Calculated properties

[PBE+D3(BJ)] LuGa2AlO6 in Cm, #8: calculated minimum direct band gap = 2.527 eV
[DFT (PBE)] GaAlO3 in Cm, #8, (001) in-plane biaxial strain of +1.5%: calculated minimum direct band gap = 3.139 eV; vs measured: GaAlO3 (alloy, R-3c): band gap 6.45 eV (film, XPS energy-loss onset)
[hybrid DFT (HSE06)] CsCuCl3 (cesium copper trichloride) in C2221, #20, (001) in-plane biaxial strain of +0.5%: calculated minimum direct band gap = 0.814 eV; vs measured: CsCuCl3 (hexagonal, P6122): optical gap 2.2 eV (film, 298 K, direct, UV-Vis Tauc plot)
[DFT (r2SCAN)] HfSe2 (hafnium diselenide), isolated sheet: calculated minimum direct band gap = 1.812 eV
[DFT (PBEsol)] ilmenite-type lithium tantalate: calculated minimum direct band gap = 4.385 eV; vs measured: LiTaO3 (R3c): smallest direct gap 4.9 eV (298 K)
[DFT (r2SCAN)] Pb2ZnI6 in P3m1, #156: calculated minimum direct band gap = 2.213 eV
[GW (G₀W₀@PBE)] zinc-blende SiGe in F-43m, #216: calculated minimum direct band gap = 2.117 eV
[DFT (PBEsol)] InGa6AlN8 in Cm, #8, [100] axis strained by +3%, remaining dimensions unchanged: calculated minimum direct band gap = 1.220 eV
[DFT (r2SCAN)] Ga2PAs in P3m1, #156, (0001) in-plane biaxial strain of +4.5%: calculated minimum direct band gap = 0.664 eV; vs measured: GaP0.5As0.5 (alloy, F-43m): smallest direct gap 2.04 eV (polycrystal, 1e+17 carriers per cm³, 300 K, electroreflectance)
[HSE06@PBE] cubic perovskite CsHgF3 in Pm-3m, #221: calculated minimum direct band gap = 5.045 eV
[WC] m-hafnium oxide: calculated minimum direct band gap = 4.074 eV; vs measured: smallest direct gap 5.61 eV (monoclinic, powder, 300 K, diffuse reflectance)
[hybrid DFT (HSE06)] Zn3In2S6 in P3m1, #156: calculated minimum direct band gap = 0.706 eV; vs measured: band gap 2.8 eV (optical absorption)